Computed values

Calculations on the (0001) surface of Na2Co(CO3)2 [R-3] with HSE06, as a correction to r2SCAN+rVV10 yield an ionisation energy by HSE06 of 4.99 eV and an electron affinity by HSE06 at the most stable face of 0.29 eV.
Calculations on the (0001) surface of 2H-WS2 [#194] with HSE06, as a correction to r2SCAN+rVV10 yield an ionisation energy by HSE06 of 5.47 eV and an electron affinity by HSE06 at the most stable face of 3.94 eV. Experimentally, WS2 (R3m) has an ionisation energy of 5.74 eV (film, 1 layer) and an electron affinity of 3.62 eV (film, 1 layer, inverse photoemission with UPS).
With HSE06, as a correction to r2SCAN+rVV10, we obtain for the (11-20) surface of MoSr4O6 [#167] an ionisation energy by HSE06 of 2.25 eV and an electron affinity by HSE06 at the most stable face of 0.48 eV.
Calculations on the (110) surface of ordered Ga0.5Al0.5Sb [#122] with HSE06, as a correction to r2SCAN+rVV10 yield an ionisation energy by HSE06 of 4.99 eV and an electron affinity by HSE06 of 3.57 eV.